Simulation summary

RuIr2VO8 (space group Cmm2, no. 35), at the lattice parameters of RuIr2NbO8 by revPBE -> net magnetic moment μ 0.07 Bohr magnetons per atom
AgH4GaO4 (space group P2/m) by PBE+D3(BJ) -> reciprocal of the direction-averaged inverse hole effective mass 2.529 m_e
WTi3Si2Ge2 (space group Pm, no. 6) by DFT (r2SCAN) (remark: doubtful: the average over energy may be far from the value at the Fermi level itself, and can even change the other way) -> density of states within about 0.2 eV of the Fermi energy 0.477 states/eV per atom
NaBiGe2P4 (space group I-4) by DFT-PBE -> formation enthalpy 0.01 eV/atom
Ga3Al2As4Sb (space group R3m, no. 160), ε_biax = -0.8% in the (0001) plane by DFT-PBEsol -> a-axis length 4.045 Å, c lattice constant 50.23 Å, density 4.789 g cm⁻³, average nearest-neighbor distance ⟨d_NN⟩ 2.470 Å, min. Ga–1NN distance 2.454 Å, longest Ga–X distance (X = first-shell neighbor) 2.635 Å
W2Mo2S3Se5 (space group Cm, no. 8), ε_biax = +1% in the (100) plane by PET-OMat-S+D3(BJ) (machine-learned potential) -> total energy per atom referenced to zero strain 2.740 meV per atom, ⟨σ_∥⟩ (tension positive) 2.257 GPa
ZrTiPt2Si4 (space group Pm, no. 6), ε_biax = -1.5% in the (010) plane by DFT-PBE -> V/N 15.1 Å^3/atom
Sc2YAlO6 (space group P-6m2, no. 187) by MACE-MPA-0 (machine-learned potential) -> stiffness matrix element C44 68.08 GPa, Poisson's ratio from the Hill-averaged bulk and shear moduli 0.351, polycrystalline P-wave velocity 7.223 km s⁻¹, polycrystalline transverse sound velocity 3.462 km s⁻¹, Debye temperature Θ_D from the average sound velocity 497.4 K
Na3Cr3VO8 (space group C2/m, no. 12) by PBE+U -> V/N 11.4 Å^3/atom
ordered AlSe0.5S0.5 (space group P-6m2, no. 187), (0001) biaxial strain, ε_∥ = +2.25%, ε_⊥ = 0 by PBE+D3(BJ) -> calculated direct band gap 1.946 eV
VNbC2 (space group R-3m, no. 166) by MACE-MPA-0 (machine-learned potential) -> V/N 10.3 Å^3/atom
TiVCr2C2 (space group P4mm, no. 99) by DFT (LDA) -> density of states within about 0.2 eV of the Fermi energy 0.457 states/eV per atom
Co2Pd (space group P-3m1) by DFT (r2SCAN) -> min. optical phonon freq. at Γ (imag. as negative) 88.45 1/cm
TmLaMn2Ag4 (space group Cmcm, no. 63) by DFT-PBE -> a-axis length 4.555 Å, lattice constant b 16.80 Å, c lattice constant 9.195 Å
body-centered cubic Ag by WC (remark: doubtful: it includes the strain energy of another functional's geometry) -> total energy with respect to the face-centered cubic phase 46.75 meV per atom
EuGa3Al (space group I4mm, no. 107), +2.4% [001] uniaxial strain, lateral dimensions fixed by DFT-PBE -> maximum site-projected spin moment 6.566 μ_B, total energy per atom referenced to zero strain 3.548 meV per atom, stress along the uniaxial loading direction (positive for tension) 2.385 GPa
ReSTe (space group R3m, no. 160) by PBE+D3(BJ) -> V/N 20.1 Å^3/atom; vs experiment: ReSTe (F-43m): volume 21.11 Å³/atom (296 K, diffraction)
NaCsGeCl6 (space group F-43m, no. 216) by DFT-PBEsol -> V/N 29.3 Å^3/atom
ordered Sn0.2Si0.3Ge0.5 (space group Cm, no. 8), ε_biax = +2.4% in the (100) plane by GFN1-xTB (tight binding) -> V/N 25.5 Å^3/atom
Hf3S4Se2 (space group Cm, no. 8), (010) biaxial strain, ε_∥ = +1%, ε_⊥ = 0 by PBE+D3(BJ) -> reciprocal of the direction-averaged inverse hole effective mass 0.299 m_e, total energy per atom referenced to zero strain 1.182 meV per atom, ⟨σ_∥⟩ (tension positive) 0.932 GPa
CdZn2Te3 (space group C222) by PET-OMat-S (machine-learned potential) -> Voigt–Reuss–Hill shear modulus 21.52 GPa, isotropic Young's modulus in the Voigt–Reuss–Hill (VRH) scheme 55.39 GPa, Poisson's ratio from the Hill-averaged bulk and shear moduli 0.287, polycrystalline P-wave velocity 3.438 km s⁻¹, polycrystalline transverse sound velocity 1.878 km s⁻¹, Debye temperature Θ_D from the average sound velocity 204.4 K
AlFe3O6 (space group R3) by PBE+U (remark: doubtful) -> reciprocal of the direction-averaged inverse hole effective mass 1.927 m_e
antifluorite Mg2Pb, at 2 GPa by DFT-PBE -> V/N 26.3 Å^3/atom; vs experiment: Mg2Pb (Fm-3m) at ambient pressure: volume 26.62 Å³/atom (diffraction)
WGe2 (space group I4/mmm), +0.5% biaxial strain in the (100) plane by DFT-PBEsol -> density of states within about 0.2 eV of the Fermi energy 0.291 states/eV per atom, average band velocity magnitude at E_F 4.705 10⁵ m/s, total energy per atom referenced to zero strain 0.807 meV per atom, ⟨σ_∥⟩ (tension positive) 1.873 GPa
CuPbO2 (space group P4mm, no. 99) by vdW-DF-cx (remark: doubtful: it relaxed to a cell whose proportions differ from the given one's by over 8%) -> density of states within about 0.2 eV of the Fermi energy 0.397 states/eV per atom, average band velocity magnitude at E_F 4.177 10⁵ m/s, Voigt–Reuss–Hill shear modulus 56.10 GPa, isotropic Young's modulus in the Voigt–Reuss–Hill (VRH) scheme 146.6 GPa, Poisson's ratio from the Hill-averaged bulk and shear moduli 0.307
HfTiZr2S8 (space group I-42m) by DFT-PBE -> density 4.488 g cm⁻³, average nearest-neighbor distance ⟨d_NN⟩ 2.449 Å, a-axis length 6.190 Å, c lattice constant 12.85 Å, mean first-shell distance at the S site 2.508 Å
Sn2MgO3 (space group Cmm2, no. 35) by SevenNet-0 (machine-learned potential) -> V/N 19.4 Å^3/atom
ordered In0.5Ga0.5Te, nanosheet by DFT (LDA) (remark: without LO-TO splitting) -> highest-frequency Γ mode without LO–TO splitting 256 1/cm
α-PbO2-type SnO2 (space group Pbcn) by HSE06@PBE -> calculated direct band gap 3.033 eV; vs experiment: SnO2 (Pbcn): band gap 3.74 eV (film, optical transmission)
LiAgF2 (space group I-42d, no. 122) by DFT-PBE -> V/N 13.9 Å^3/atom
alpha-Sn (space group Fd-3m, no. 227) by DFT (LDA) -> Poisson's ratio from the Hill-averaged bulk and shear moduli 0.283, empirical-model Hv 3.476 GPa, polycrystalline P-wave velocity 3.620 km s⁻¹, polycrystalline transverse sound velocity 1.990 km s⁻¹, Debye temperature Θ_D from the average sound velocity 204.0 K; vs experiment: Debye temperature 210 K (gray); Sn (I41/amd): Poisson's ratio 0.36, Vickers hardness 5 kgf/mm², longitudinal speed of sound 3.32 km/s (293 K, isotropic solid), transverse speed of sound 1.67 km/s (298 K)
EuPt3As (space group P4/nmm) by PBE+U -> maximum site-projected spin moment 6.700 μ_B